TiPt3Si4 (Pm); rev-vdW-DF2; density of states within about 0.4 eV of the Fermi level: 0.499 states/eV per atom
BaSrTi2O6 (R3m); DFT (PBEsol); computed widest gap near the Fermi level: 2.130 eV; computed gap between filled and empty levels: 2.130 eV; vs measured: Ba0.5Sr0.5TiO3 (alloy, Pm-3m): optical gap = 3.05 eV (film, spin-coated at 5500 rpm on Si, annealed at 850 C, Tauc plot from reflectance)
lithium tantalum niobium oxide (Li2TaNbO6) (R3), V_Ta^0 defect, vs. pure elements, 40 atoms/cell; LAK (remark: doubtful: it includes the strain energy of another functional's geometry); formation energy: 18.86 eV
α-PbO2-type germania, Ag_Ge defect, with 12.5% silver; rVV10; net spin moment of the cell: 0.999 μB; largest spin moment on one atom: 0.346 μB
Nb2Br3Cl5 (P1); PBE+D3(BJ); mean distance from Br to its nearest neighbour: 2.464 Å
Na2AlGaSi4O12 (C2); r2SCAN+rVV10; hole mass (harmonic mean over directions): 4.840 m_e
Heusler VMn2Al (Fm-3m), (1 1 0) slab, 8.1 Å thick; DFT (PBE) (remark: doubtful: it includes the strain energy of another functional's geometry); surface energy: 2.52 J/m2
strontium hafnium tin oxide (Sr2HfSnO6) (I4/m); DFT (PBE); volume: 13.8 Å³/atom
tantalum molybdenum nitride (TaMoN2) (P-3m1), (10-10) slab, 10.0 Å thick; DFT-LDA; work function: 4.55 eV
antifluorite lithium sulphide; DFT (PBE); static dielectric constant: 7.8
B1 yttrium bismuthide, V_Y^0 defect, Y-rich environment, 32 atoms per supercell; DFT (PBEsol); formation energy: 3.88 eV
strontiofluorite (strontium fluoride), (3 1 1) slab, 10.6 Å thick; PW91; electron affinity: 1.69 eV
Sc3BSn (Pm-3m); r2SCAN meta-GGA; volume: 20.2 Å³/atom; vs measured: volume = 19.10 Å³/atom (diffraction)
scheelite SrWO4 (I41/a), (001) surface, 5.9 Å film; WC; electron affinity: 2.26 eV
WMoSTe3 (P-3m1), Bi substituting for Te (site 1 of 3), 1 in 18; rev-vdW-DF2 (remark: doubtful: the moment doesn't fit the electron count, so bands are partly filled on this k-mesh); computed gap between filled and empty levels: 0.000 eV
Ga6PAs5 (P3m1), In substituting for Ga (site 1 of 6), 1 in 18; PBE0@PBE; computed widest gap near the Fermi level: 2.046 eV; computed gap between filled and empty levels: 2.046 eV
W-Nb compound WNb (Cmmm), (0 1 0) slab, 13.7 Å thick; r2SCAN meta-GGA (remark: doubtful: it includes the strain energy of another functional's geometry); surface energy: 2.79 J/m2
Li5Cl4Br (I4/mmm), Br_Cl^0 defect (site 2 of 2), vs. pure elements, 50 atoms/cell; r2SCAN meta-GGA; formation energy: 0.55 eV
rock-salt NaF (Fm-3m), (001) surface, 9.0 Å film; DFT-LDA; ionization energy: 7.18 eV
rhodium germanide (Pnma); DFT (PBE); density of states within about 0.2 eV of the Fermi level: 0.469 states/eV per atom
polar orthorhombic hafnia (Pca2_1); DFT (PBEsol); volume: 10.9 Å³/atom; vs measured: HfO2 (P21/c): volume = 11.53 Å³/atom (diffraction)
Ge2SbAsTe5 (P3m1), V_Te^0 defect (next to 3 Sb), vs. pure elements, 36 atoms/cell; DFT-LDA (remark: doubtful: it includes the strain energy of another functional's geometry); formation energy: 1.68 eV
germanium diselenide (Fdd2), (0 1 0) slab, 10.1 Å thick; DFT (PBE); mean distance to the nearest neighbour: 2.405 Å; distance between the film's outermost nuclei: 8.968 Å; shortest distance between two atoms: 2.376 Å
palladium nickel gallium arsenide (PdNiGaAs) (Pmn2_1); r2SCAN meta-GGA; volume: 14.9 Å³/atom